Calculated properties

r2SCAN+D3(BJ) gives CSe (Pnma) (at a pressure of 0.5 GPa) a median photon energy of the optical transitions of 4.604 eV.
SevenNet-0+D3(BJ) (machine-learned potential) gives BeCdSiO$_4$ (I-4) (remark: without LO-TO splitting) a maximum zone-center phonon frequency (no LO-TO splitting) of 892 cm^-1.
HSE predicts that Mg$_2$Cu$_2$BiSb (P-4m2) has a density of states within about 0.4 eV of the Fermi energy of 0.116 states/eV per atom, a G$_{Hill}$ of 34.76 GPa, a Hill-averaged Young's modulus of 88.48 GPa, an elastic constant C$_{11}$ of 117.5 GPa, an elastic constant C$_{12}$ of 28.31 GPa and an elastic constant C$_{13}$ of 49.05 GPa.
N12 predicts that Hg₄SSeTe₂ (I-4) (+2.4% (100) biaxial strain) has a strain energy per atom of 4.085 meV per atom and a mean in-plane stress (negative in compression) of 0.894 GPa.
PBEsol+SOC gives Ti$_3$Al$_4$ (I4/mmm) a density of states within about 0.2 eV of the Fermi energy of 0.793 states/eV per atom.
WC gives MgCd$_2$ZnTe$_4$ (Pmm2) a ΔH$_f$ of -0.5 eV per atom.
HSE gives Pd$_3$ZnO$_6$ (Cmmm) (uniaxial [010] strain of -1.5%, laterally clamped) a calculated direct band gap of 1.221 eV, a median photon energy of the optical transitions of 4.786 eV, a strain energy per atom of 3.147 meV per atom and a uniaxial stress (+ tensile, − compressive) of -5.786 GPa.
SevenNet-l3i5 (machine-learned potential) predicts that In2Ga2SeTe3 (R3m) (-1.2% biaxial strain in the (0001) plane) has a cell volume per atom of 27 Å³/atom.
r2SCAN+D3(BJ) gives ordered WSe$_{1.25}$S$_{0.75}$ (Cm) (under uniaxial strain of +0.75% in the [010] direction) a cell volume per atom of 20 Å³/atom.
GGA-PBEsol predicts that Ga6AlN2As5 (Cm) has a cell volume per atom of 19 Å³/atom.
In experiments on C4H12CuN2O4 (P21/c) at ambient pressure, the volume is 8.71 Å³/atom (295 K, diffraction). rVV10 predicts that C$_4$H$_{12}$CuN$_2$O$_4$ (P2$_1$/c) (at a pressure of 2 GPa) has a cell volume per atom of 8 Å³/atom.
HSE predicts that K$_2$BaIrO$_4$ (I-4m2) (biaxially strained by -2% in the (001) plane) has a cell volume per atom of 17 Å³/atom.